We ran DFT-HSE06 on In4Sb3P (P-43m) and found that its net spin moment is 0.00 Bohr magnetons per atom. When scandium cobalt antimonide (Sc12Co6Sb) (Im-3) is calculated with DFT-r2SCAN, the average volume per atom is 19.1 Å³/atom. When kusachiite (copper bismuth oxide) is calculated with DFT-r2SCAN, the critical tensile strain εc at peak stress is 28 % and the c-axis ideal tensile strength σ_ideal is 16.5 GPa. We ran DFT-r2SCAN on the (210) surface of Cd2Si2As3P (C2) and found that its E_surf is 0.70 J m⁻². When ordered Mg0.75Zn0.25S (Pmn2_1) is calculated with r2SCAN+rVV10, the bulk modulus B0 is 65 GPa. We ran DFT-HSE06 on sodium cuprate(III) (C2/m) and found that its calculated E_gap is 2.51 eV. We ran the RPA on formation and cohesion (on r2SCAN's orbitals) on Ca3(TeO3)2Br2 (C2/m) and found that its RPA cohesive energy is 4.21 eV per atom and its RPA-calculated E_form is -2.20 eV per atom. When sodium thioarsenate (I-43m) is calculated with AFQMC on cohesion (with the RPA's size correction), the atomisation energy per atom calculated with AFQMC is 3.26 eV per atom and the relative correlation contribution to the cohesive energy is 44 %. We ran DFT-r2SCAN on Ti4C2O (C2/m) and found that its formation energy is -1.40 eV per atom. When calcium copper zinc oxide (Ca9Cu2Zn4O14) (C2/m) is calculated with derived from DFT (r2SCAN), the Eg (r2SCAN starting point of G0W0) is 2.53 eV. When CsDyCdSe3 (Cmcm) is calculated with DFT-HSE06 (remark: 4f levels left out), the calculated minimum direct band gap is 3.12 eV. In the lab, CsDyCdSe3 (Cmcm) shows a band gap of 2.57 eV (single crystal, (010) face). When strontium cobalt ruthenium oxide (SrCoRuO5) (P2_1/c) is calculated with DFT-HSE06, the calculated minimum direct band gap is 1.96 eV, the density is 5.47 g/cm^3 and the ΔE vs. competing phases is 60 meV per atom. When the (011) surface of Ba2GaSbS5 (Pnma) is calculated with r2SCAN+rVV10, the E_surf is 0.38 J m⁻². We ran DFT-r2SCAN on the Mg-Rh-Au compound Mg4Rh3Au (R-3m) and found that its density is 8.24 g/cm^3, its ΔE vs. competing phases is 0 meV per atom, its E_coh per atom is 3.87 eV per atom and its DOS at the Fermi level is 0.37 per eV per atom. We ran DFT-r2SCAN on calcium cadmium germanide (CaCdGe) (P-62m) and found that its average volume per atom is 22.9 Å³/atom. When B2 DyMg is calculated with DFT-r2SCAN, the bulk modulus B0 is 42 GPa. We ran DFT-HSE06 on barium calcium tungstate (I4/m) and found that its calculated E_gap is 4.35 eV. When it is measured, the optical gap is 3.6 eV (at room temperature, from the onset of optical absorption). We ran DFT-HSE06 on strontium calcium aluminum oxide (SrCaAl4O8) (P2_1) and found that its calculated minimum direct band gap is 6.06 eV. When Ho3CuGeS7 (P6_3) is calculated with DFT-r2SCAN (remark: 4f moments left out), the net spin moment is 0.00 Bohr magnetons per atom. When NaPO3 (P-1) is calculated with DFT-r2SCAN, the average volume per atom is 12.6 Å³/atom. In the lab, NaPO3 (P21/c) shows a volume of 13.12 Å³/atom (diffraction). We ran DFT-HSE06 on ordered Sr0.75Ca0.25O (Pm-3m) and found that its calculated minimum direct band gap is 4.86 eV and its calculated band gap including spin-orbit coupling is 4.83 eV. When sulvanite-type copper vanadium telluride is calculated with an optimally tuned hybrid (PBE-based), the tuned fraction of short-range exact exchange is 14.4 % and the mean-square spread of the Wannier orbital chosen for optimal tuning is 3.26 Å². When alpha-lithium orthoborate is calculated with r2SCAN+rVV10, the net spin moment is 0.00 Bohr magnetons per atom. When H5IO6 (P2_1/c) is calculated with r2SCAN+rVV10, the bulk modulus B0 is 27 GPa. We ran the RPA on the volume (on r2SCAN's orbitals) on Mn3Al (I4/mmm) and found that its equilibrium volume V0 within the random phase approximation (RPA) is 13.02 Å³/atom. We ran r2SCAN+rVV10 on ordered In0.75Ga0.25Sb (I-42m) and found that its average volume per atom is 33.0 Å³/atom. When the Hf-Mn compound HfMn3 (P3m1) is calculated with DFT-r2SCAN, the density is 9.16 g/cm^3, the ΔE vs. competing phases is 36 meV per atom, the E_coh per atom is 4.12 eV per atom and the DOS at the Fermi level is 0.57 per eV per atom. We ran diffusion Monte Carlo on cohesion (with LDA's fixed nodes) on Li9NS3 (Pm-3m) and found that its atomisation energy per atom calculated with diffusion QMC is 3.32 eV per atom. We ran DFT-r2SCAN on dysprosium mercury sulfide (Dy4HgS2) (Cmcm) (remark: 4f moments left out) and found that its net spin moment is 0.00 Bohr magnetons per atom. When MnPdO4 (P2/m) is calculated with r2SCAN+U, the net spin moment is 0.00 Bohr magnetons per atom. When the (100) surface of thorium rhodium antimonide (ThRhSb) (F-43m) is calculated with DFT-r2SCAN, the valence band maximum below the vacuum level is 3.54 eV. When Ba3PbCl4F4 (P4mm) is calculated with DFT-r2SCAN, the net spin moment is 0.00 Bohr magnetons per atom.